At the r2SCAN+rVV10 level, orthorhombic PdSe2 (Pbca, No. 61) shows an a of 6.203 Å, a length of lattice vector b of 6.204 Å and a c of 6.208 Å. Experimentally, PdSe2 (Pbca) has a = 5.741, b = 5.866, c = 7.691 Å (powder, on the paper's own axes).
At the DFT (PBEsol) level, Bi substituting for Te in Hg3Te2Br2 (I213) (1 in 8) shows an a of 9.689 Å, a mean distance between the dopant and its 3 nearest neighbours of 2.789 Å and a volume change per atom of 2.184 %.
According to DFT (PBEsol), the monoclinic Cu3In2AlO6(100) surface (C2/m, No. 12) (14.1 Å thick film) has a VBM depth below vacuum of 5.71 eV.
According to HSE06 hybrid DFT, a (010) film of SiO2 (approximately 9 Å thick) has an electron affinity of 4.48 eV.